Simulation summary

formula	symmetry	system	method	volume [Å³/atom]	measured
Bi₂RuFeO₆	R3	biaxial ε_∥ = +0.8%, (0001) plane	MACE-MPA-0 (machine-learned potential)	13.2	-
Rb₄CuAsBr₃	P6̄m2	-	RPBE	46.3	-
Nb₂VN₃	P6̄m2	-	CHGNet 0.3.0 (machine-learned potential)	10.3	-
IrNiSi₂	Pm	-	MACE-MPA-0 (machine-learned potential)	13.4	-
GaBNP	P-6m2	-1% biaxial strain in the (0001) plane	DFT (LDA)	14.9	-
SnGe₄C	P3m1	-	DFT (r2SCAN)	21.1	-
NiAs-type FeTe	-	-0.5% strain applied along the [0001] axis	DFT-PBEsol	17.3	unstrained FeTe (P63/mmc): volume 17.67 Å³/atom (diffraction)
BaSrTi2O6	P4mm	-2% biaxial strain in the (110) plane	DFT-PBEsol	11.9	-
TaSi3C4	Cm	+0.5% biaxial strain in the (100) plane	DFT-PBE	10.9	-
tetragonal BaTiO₃	-	-	PET-OMAD-S (machine-learned potential)	12.7	volume 12.86 Å³/atom (diffraction)
HfV₄Bi₉	P4/n	-	DFT-PBE	25.1	-
InAl₂N₃	P6₃mc	-	SevenNet-l3i5 (machine-learned potential)	12.4	-